Computed values

DFT-r2SCAN run on orthorhombic BeSiN2, (001) biaxial strain, ε = -0.75% finished: volume = 8.2 Å^3/atom [lab value: unstrained BeSiN2 (Pna21): volume = 8.36 Å³/atom (diffraction)]
DFT (LDA) run on CSe2 (space group P4_2/mnm, No. 136), initialized in the P41212 phase (remark: doubtful: it includes the strain energy of another functional's geometry) finished: structural energy difference relative to the P42/mnm form = -3.67 meV atom⁻¹